1. plutonium(III) chloride, freestanding sheet: PBEsol+SOC (remark: doubtful) work function 5.28 eV
2. Al4 Ni2 Ti1 W1 (space group Pmm2): rev-vdW-DF2 volume 14.0 Å³ per atom
3. Nb2Co4Pt3 (space group P-3m1): SevenNet-l3i5 (machine-learned potential) (remark: doubtful: the cell is unstable against strain in DFT) elastic constant C11 265.0 GPa, elastic constant C12 213.5 GPa, elastic constant C13 160.2 GPa, elastic constant C33 334.1 GPa, elastic constant C44 24.67 GPa
4. H8 O12 P2 Zn3 (space group P21/c): AK13 electron effective mass 0.62 electron masses
5. Sn1 U1 (space group R-3m), uniaxial strain ε = +2.4% along [0001]: PBEsol mean transverse strain -0.384 %
6. Br4 Na2 Zn1 (space group Cmmm), +2% biaxial strain in (001), no Poisson relaxation: MGGAC (remark: doubtful) hole mass (harmonic mean over directions) 1.364 m_e
7. hexagonal lanthanum(III) oxide, +1% biaxial strain parallel to (11-20): LDA volume 16.0 Å³ per atom; vs observed: unstrained La2O3 (Ia-3): volume 18.62 Å³/atom (diffraction)
8. ScGeNO2 (space group Imma): HSE06 volume 10.0 Å³ per atom